[r²SCAN] HfN2O4Y2Zr [C2]: formation energy = -3.1 eV/atom
[PET-MAD-S 1.6 (machine-learned potential)] Ti2V2C3N [Cmmm]: formation energy = -1.0 eV/atom
[r²SCAN] ClFO6S2Sc2 [Pm]: lowest optical phonon at the zone centre (negative if imaginary) = 70.47 cm⁻¹, mean electronic relative permittivity = 3.027, long-wavelength refractive index (mean over directions) = 1.740
[r²SCAN] inverse perovskite InNSc3: lattice constant a = 4.455 Å, density = 4.954 g/cm³, mean distance to the nearest neighbour = 2.412 Å, shortest distance from Sc to its first shell of neighbours = 2.227 Å, longest distance from Sc to its first shell of neighbours = 2.227 Å; vs measured: a = 4.45 Å (powder)
[GGA-PBEsol] AlNaS2 [C2], keeping the NaAlSe2 lattice: static dielectric constant = 5
[HSE06] BeHg2MgTe4 [I-4]: computed smallest direct gap = 1.616 eV
[r²SCAN] Cr5S4 [I4/m] (remark: not the ground state; doubtful): computed band gap = 0.0 eV
[GW (G₀W₀@r2SCAN)] In2Al3GaAs4P2 [Cm], at 2 GPa: computed band gap = 1.5 eV
[HSEsol] RhRuZr2 [Fm-3m]: density of states within about 0.2 eV of the Fermi level = 0.585 states/eV per atom, mean Fermi velocity = 5.237 10⁵ m/s
[GGA-PBEsol] Ga2Te5 [I4/m], (001)-plane biaxial strain: -2.4%: volume = 29 Å³/atom
[HSE06] CrTiV2 [P4/mmm]: density of states within about 0.2 eV of the Fermi level = 0.960 states/eV per atom, mean Fermi velocity = 3.550 10⁵ m/s
[GGA-PBEsol] NV2Zn [P63/mmc], keeping the Ti2ZnN lattice: density of states within about 0.2 eV of the Fermi level = 0.674 states/eV per atom